Calculated properties

Calculations on TlSr2ScBr8 (P2/m) with r2SCAN+rVV10 yield an energy above the ground-state hull of 86 meV atom⁻¹, an atomization energy per atom of 3.81 eV/atom, a D_calc of 4.19 g cm⁻³ and a formation energy per atom including spin-orbit coupling of -1.930 eV/atom.
With r²SCAN, we obtain for Ru3S8 (R-3) a product of resistivity and electron mean free path along the least favourable axis of 32.3 ×10⁻¹⁶ Ω m².
Calculations on Cu4Au (C2/m, No. 12) with r²SCAN yield an elastic stiffness C46 of 20.2 GPa.
Calculations on La2MnZnN (P4/mmm, No. 123) with r²SCAN yield an absorptive part of the interband relative permittivity at 3 eV of 7.7 and an absorptive part of the interband relative permittivity at 5 eV of 5.9.
With r²SCAN, we obtain for YbPt (Pnma) an absorptive part of the interband relative permittivity at 3 eV of 12 and an absorptive part of the interband relative permittivity at 5 eV of 6.9.
Calculations on YIr2Ga3 (Cmcm) with r²SCAN yield a real part of the dielectric function at 633 nm of -3.0 and an imaginary relative permittivity (2nk) at 633 nm of 18.
Calculations on Sr2MgP2 (Cmc2_1, No. 36) with r2SCAN+rVV10 shifted to the HSE06 gap yield a long-wavelength index of refraction of 2.63, an optical dielectric constant of 6.89, an optical constant n at 589 nm of 2.98, a long-wavelength Δn of 0.036, a double refraction for 589 nm light of 0.079 and an absorption threshold for vertical transitions at α = 1 μm⁻¹ of 2.26 eV.
With r²SCAN, we obtain for Pt2As (C2/m, No. 12) a mean Bader atomic volume of platinum of 17.7 Å³ and a mean Bader atomic volume of arsenic of 14.2 Å³.
With r2SCAN+rVV10, we obtain for Ba2Mn2Sb2O (P6_3/mmc, No. 194) a mean Bader atomic volume of barium of 27.3 Å³, a mean Bader atomic volume of manganese of 16.3 Å³, a mean Bader atomic volume of antimony of 44.1 Å³ and a mean Bader atomic volume of oxygen of 14.3 Å³.
With r2SCAN+U, we obtain for CuMoO4 (copper(II) molybdate) (P-1, No. 2) an enthalpy of formation of -1.54 eV/atom.
With r²SCAN, we obtain for TiIrGa (P-62m, No. 189) a real part of the dielectric function at 633 nm of 16 and an imaginary relative permittivity (2nk) at 633 nm of 34.
With r²SCAN, we obtain for Pt3Ag2 (R-3m) a Fermi-level DOS including spin-orbit effects of 0.65 per eV per atom.
With HSE06, we obtain for TlC4O2F2 (P-1) a calculated minimum direct energy gap of 4.15 eV, a bandgap calculated with spin–orbit coupling (SOC) of 3.97 eV and a calculated minimum vertical band gap in the presence of SOC of 4.08 eV.
With r²SCAN, we obtain for CaY3Au4 (R-3m, No. 166) a real part of the dielectric function at 633 nm of -4.6 and an imaginary relative permittivity (2nk) at 633 nm of 4.8.
Calculations on Fe2Ni2Pd3 (C2/m, No. 12) with r²SCAN yield a Bader partial charge averaged over Fe sites of 0.68 e, a Bader partial charge averaged over Ni sites of 0.02 e and a Bader partial charge averaged over Pd sites of -0.47 e.
Calculations on FrRa2Nb3O10 (P4/mmm, No. 123) with r²SCAN yield a density-of-states mass of conduction electrons of 0.86 m0, a 300 K effective density of conduction-band states N_C of 2e+19 cm⁻³, an energy separation to the next conduction band of 0.30 eV, a m_h* of 2.8 m0, a density-of-states mass m_d* for holes of 5.6 m0 and a VB effective density of states at 300 K of 3.3e+20 cm⁻³.
With HSE06, we obtain for CsSc2Cl7 (P2_1/m, No. 11) a calculated VBM–CBM gap of 4.69 eV.
With r2SCAN+U, we obtain for Tl2InUI6 (R3) a magnetic moment on the uranium atom of 2.86 μ_B.
Calculations on Y4In3Ga (Pmm2) with r²SCAN yield an elastic stiffness C11 of 101 GPa, an elastic stiffness C12 of 53.6 GPa, an elastic stiffness C13 of 35.0 GPa, an elastic stiffness C22 of 89.5 GPa, an elastic stiffness C23 of 37.4 GPa and an elastic stiffness C33 of 133 GPa.
With r²SCAN, we obtain for ZrNbGeC (P-3m1, No. 164) an electric field gradient V_zz at Zr of 1.77 ×10²¹ V/m², a (V_xx − V_yy)/V_zz at the Zr site of 0.00, an absolute value of the nuclear quadrupole coupling constant of zirconium of 7.54 MHz, a frequency of the uppermost Zr NQR line of 2.26 MHz, an electric field gradient V_zz at Nb of -1.93 ×10²¹ V/m² and a (V_xx − V_yy)/V_zz at the Nb site of 0.00.
Calculations on B-V2O5 (C2/c) with GW (G₀W₀@r2SCAN) yield a calculated VBM–CBM gap of 2.47 eV. When V2O5 (Pmmn) is measured, the band gap is 2.4 eV.
With r²SCAN, we obtain for CdBeS2 (Pmc2_1, No. 26) an electric field gradient V_zz at Cd of -5.58 ×10²¹ V/m², a (V_xx − V_yy)/V_zz at the Cd site of 0.43, an electric field gradient V_zz at Be of -0.109 ×10²¹ V/m², a (V_xx − V_yy)/V_zz at the Be site of 0.74, an absolute value of the nuclear quadrupole coupling constant of beryllium of 0.139 MHz and a frequency of the uppermost Be NQR line of 0.075 MHz.
With r²SCAN, we obtain for Sc3RuC4 (C2/m, No. 12) a L* (CIELAB colour) of 72, a CIE a* of 0.00, a b* of 1 and a C* of 1.
Calculations on ScPd2Si (Pnma, No. 62) with r²SCAN yield an unscreened plasma energy of the conduction electrons of 2.62 eV, a lowest principal unscreened plasma frequency of 2.19 eV, an energy of the lowest plasmon mode of 16.48 eV, a fraction of incident sunlight absorbed by an opaque specimen of 46 %, a luminous transmittance of a 10 nm thick film of 27 % and a width of the energy range where the principal components of Re ε differ in sign of 0.00 eV.
Calculations on C14H18Cl2N2Pt (P2_1/c, No. 14) with r2SCAN+rVV10 shifted to the HSE06 gap yield a RI at 589 nm (vibration direction 3° from a) of 1.67, a RI at 589 nm (along b) of 1.91 and a refractive index n for 589 nm light polarised almost normal to the a–b plane of 1.99.
With r²SCAN, we obtain for Sc2MgMo (Pmmm, No. 47) a d ln M/d ln V of 1.90 and a bulk modulus of 60.6 GPa.
Calculations on MgWO4 (magnesium tungsten oxide) (I4_1/amd, No. 141) with HSE06 yield a calculated VBM–CBM gap of 6.07 eV. When MgWO4 (wolframite, monoclinic, P2/c) is measured, the band gap is 4.06 eV.
With r²SCAN, we obtain for Ba3CdTe2O9 (P-3m1, No. 164) a fraction of incident sunlight absorbed by an opaque specimen of 73 %, a luminous transmittance of a 10 nm thick film of 85 %, a width of the energy range where the principal components of Re ε differ in sign of 0.00 eV and an average imaginary part of the interband relative permittivity (800–2500 nm) of 9.3.
With r2SCAN+rVV10, we obtain for C10H12Br2CuN4O2 (P-1, No. 2) an energy separation to the next valence band of the same spin of 0.25 eV.
Calculations on HfCr6Ge6 (Amm2) with r²SCAN yield a first-neighbor distance r(Cr–Cr) of 2.50 Å, a first-neighbor distance r(Cr–Ge) of 2.53 Å, a first-neighbor distance r(Ge–Ge) of 2.63 Å and a first-neighbor distance r(Hf–Ge) of 2.81 Å.
Calculations on SrCaMg2 (P4/mmm, No. 123) with r²SCAN yield a modulus of rigidity of 14.2 GPa, a Young's modulus of 35.4 GPa, a Poisson's ratio of 0.25, a D_calc of 2.14 g cm⁻³, a bulk modulus of 23.3 GPa and an elastic anisotropy (universal index) of 2.3.
With HSE06, we obtain for ErSF (P4/nmm, No. 129) (remark: 4f levels left out) a calculated minimum direct energy gap of 2.24 eV.